| Compound | Symmetry | System | expt. | Theory | Remark | Calculated largest eigenvalue gap in the neighborhood of the Fermi level [eV] | Calculated HOMO-LUMO gap [eV] | Total magnetization of the cell [μB] | Largest single-site spin moment (m_max) [μB] |
|---|---|---|---|---|---|---|---|---|---|
| Ba2ZrTiO6 | P4mm | Sc substituting for Ti, 1 in 4 | undoped Ba2ZrTiO6 (alloy, Pm-3m): band gap 3.3 eV (diffuse reflectance) | HSE06 | doubtful: the moment doesn't fit the electron count, so bands are partly filled on this k-mesh | 4.007 | 0.000 | 0.500 | 0.137 |